When CaPd5 (P6/mmm) is measured, the volume is 16.15 Å³/atom (diffraction). Within r2SCAN, CaPd5 (space group P6/mmm) is found to have a mean atomic volume of 17.9 A^3/atom.